Calculated properties

With PBEsol, we obtain for rhombohedral CaCdNi2 [R-3m] a Debye temperature ΘD from the average sound velocity of 267.0 K.

With MACE-MPA-0 (machine-learned potential), we obtain for TiNbAl6 [Cmmm] a bulk modulus K of 142 GPa.

With r2SCAN+D3(BJ), we obtain for α-Bi2O5Se [Aem2] (+4.5% biaxial strain in the (001) plane, other dimensions held) (remark: without LO-TO splitting) an ω_max(Γ) of 811 1/cm.

Calculations on monoclinic CdHgSSe [Cc] with vdW-DF3-opt2 yield a volume per atom of 28 Å3/atom.

With HSE06, we obtain for zinc-blende ZnS [F-43m] (+2.25% shear strain between [110] and [001]) a calculated minimum direct energy gap of 3.228 eV, a strain energy of 1.517 meV atom⁻¹ and a shear stress of 1.081 GPa. In experiments on unstrained ZnS (cubic, F-43m), the band gap is 3.68 eV (298 K).

With TM, we obtain for tetragonal B2NP [P-4m2] a volume per atom of 9 Å3/atom.

Calculations on B1 lead sulphide (+1% uniaxial strain along [110], other dimensions held) with HSE06 yield a ⟨dNN⟩ of 2.984 Å, a minimum first-shell distance around S of 2.984 Å and a maximum distance from S to its first-shell neighbors of 2.999 Å.

Calculations on monoclinic AlIn2MgSr2 [Cm] (+2.25% uniaxial strain along [010], other dimensions held) with HSEsol+SOC yield a mean density of states in a window of roughly ±0.2 eV centred on EF of 0.347 states/eV per atom, a strain energy of 3.751 meV atom⁻¹ and a stress along the uniaxial loading direction (positive for tension) of 1.714 GPa.

With HSE12s, we obtain for orthorhombic Au4BaSr [Immm] a calculated band gap of 0.0 eV.

With r2SCAN, we obtain for rhombohedral dialuminum triselenide [R-3c] a ΔEf of -0.9 eV per atom. In experiments on Al2Se3 (phase not stated), the formation enthalpy is -135 kcal/mol (298 K).

Calculations on rhombohedral AlSSbZn [R3m] with PET-OMat-S (machine-learned potential) (remark: without LO-TO splitting) yield an ω_max(Γ) of 402 1/cm.

Calculations on YMnF6 [Fm-3m] with PBEsol yield a ΔEf of -3.2 eV per atom.

With TASK, we obtain for cubic AsIn4P3 [P-43m] (on the lattice of In4P3Sb) a calculated minimum direct energy gap of 1.096 eV.

Calculations on rhombohedral In2N4ScY [R3m] with PET-OMat-S (machine-learned potential) (remark: without LO-TO splitting) yield an ω_max(Γ) of 580 1/cm.

With PBEsol, we obtain for trigonal Al3As2InN2 [P3m1] (-0.5% biaxial strain in the (11-20) plane) (remark: doubtful) an EPC constant λ of 0.167 and a 300 K electron mean free path of 21.06 nm.

Calculations on tetragonal AgBr4CoCu [I-4] with LDA+U yield a maximum spin magnetic moment on a single atom of 2.625 μ_B.

Calculations on monoclinic CdSSeZn [Cm] (at 1.5 GPa) with r2SCAN+D3(BJ)-ATM yield a calculated band gap of 1.7 eV. As measured, Cd0.5Zn0.5S0.5Se0.5 (wurtzite, P63mc) has a band gap of 2.45 eV (film, 300 K, optical transmission).

Calculations on cubic K2NaSb [F-43m] with PBEsol yield a calculated band gap of 0.8 eV.

With PET-MAD-S 1.6+D3(BJ) (machine-learned potential), we obtain for rhombohedral C3S [R3m] a volume per atom of 13 Å3/atom. Experiment gives it a volume of 13.10 Å³/atom (diffraction).

Calculations on orthorhombic AsBi2Sb5Ti4 [Amm2] (+1.2% biaxial strain in the (010) plane) with MS0 yield a calculated band gap of 0.0 eV.

With PBEsol, we obtain for rhombohedral Al3As3GaSb [R3m] a directional harmonic mean hole mass ⟨1/mh*⟩⁻¹ of 0.159 m_e, a shear modulus (VRH average) of 36.76 GPa, a Young's modulus (Voigt–Reuss–Hill average) of 92.95 GPa, an elastic stiffness constant C11 of 120.9 GPa, an elastic stiffness constant C12 of 41.08 GPa and an elastic stiffness constant C13 of 34.70 GPa.

Calculations on tetragonal CuFeN [P4/nmm] (at 8 GPa) with r2SCAN yield a change in cell volume of -4.630 %.

With rSCAN, we obtain for rhombohedral Ag4CaSb2 [R-3m] (remark: doubtful: it includes the strain energy of another functional's geometry) a ΔEf of -0.3 eV per atom.

With r2SCAN, we obtain for monoclinic CaO5SnTi [C2/c] a directional harmonic mean hole mass ⟨1/mh*⟩⁻¹ of 1.928 m_e and a highest Gamma-point phonon wavenumber of the calculated cell of 831.0 1/cm.

With r2SCAN-L, we obtain for tetragonal I4K2Se [I4/mmm] (+3.38% shear strain between [001] and [110]) a calculated band gap of 1.5 eV.

Calculations on CsZnTlF4 [I4mm] with PBEsol yield a bulk modulus K of 31 GPa.

With LAK, we obtain for rhombohedral BClLa2 [R-3m] a mean density of states in a window of roughly ±0.2 eV centred on EF of 0.786 states/eV per atom and an average electron speed at the Fermi level of 1.458 10⁵ m/s.

Calculations on tetragonal P2PbZn [P-4m2] with LAK yield a ΔEf of -0.1 eV per atom.

With PBEsol, we obtain for hexagonal AgSnTi6 [P-6m2] a ΔEf of -0.2 eV per atom.

Calculations on MnCo3Se4 [P-43m] with PBEsol+SOC (remark: doubtful) yield a mean density of states in a window of roughly ±0.4 eV centred on EF of 1.071 states/eV per atom, a maximum spin magnetic moment on a single atom of 2.650 μ_B and a magnitude of the largest atomic orbital magnetic moment of 0.170 μ_B.

Calculations on trigonal As3Ga8P4Sb [P3m1] with r2SCAN (remark: without LO-TO splitting) yield an ω_max(Γ) of 373 1/cm.

With r2SCAN, we obtain for orthorhombic PdRhVW [Pmmm] a calculated band gap of 0.0 eV.